Simulation summary

| crystal | space group | theory | remark | atomic volume [Å³ per atom] | lab value |
|---|---|---|---|---|---|
| cadmium hafnate | R3c | PBE | - | 13 | - |
| KGeI3 | R3m | r2SCAN | - | 45 | - |
| boron nitride | Fmm2 | rev-vdW-DF2 | - | 9 | BN (F-43m): volume 5.91 Å³/atom (diffraction) |
| nickel disilicide | Fm-3m | PBEsol | - | 13 | volume 13.17 Å³/atom (diffraction) |
| magnesium metastannate | Cm | PBEsol | - | 11 | - |
| cubic zinc telluride | - | PET-OMat-S (machine-learned potential) | - | 30 | volume 28.08 Å³/atom (diffraction) |
| CoFe | Cmme | EAM (force field) | - | 11 | CoFe (Pm-3m): volume 11.66 Å³/atom (diffraction) |
| NbVN2 | P3m1 | MACE-MPA-0 (machine-learned potential) | doubtful: it relaxed to a cell whose proportions differ from the given one's by over 8% | 12 | - |